{"formula": "Bi₂Sn₃As₆", "sg": "No. 160", "xc": "MACE-MPA-0 (machine-learned potential)", "energy of formation [eV/atom]": -0.02}
{"formula": "orthorhombic lanthanum indate", "experiment": "a = 5.92, b = 8.2, c = 5.71 Å (polycrystal, 95% dense, powder X-ray diffraction, on the paper's own axes)", "xc": "r²SCAN", "lattice constant a [Å]": 5.957, "lattice constant b [Å]": 8.257, "lattice constant c [Å]": 5.736, "density [g/cm³]": 7.103, "mean distance to the nearest neighbour [Å]": 2.212, "shortest distance from La to its first shell of neighbours [Å]": 2.377}
{"formula": "IrAlO4", "sg": "P-421m", "xc": "TM", "density of states within about 0.4 eV of the Fermi level [states/eV per atom]": 0.356}
{"formula": "KLuTe₄", "sg": "No. 125", "xc": "PBEsol", "calculated band gap [eV]": 0.00}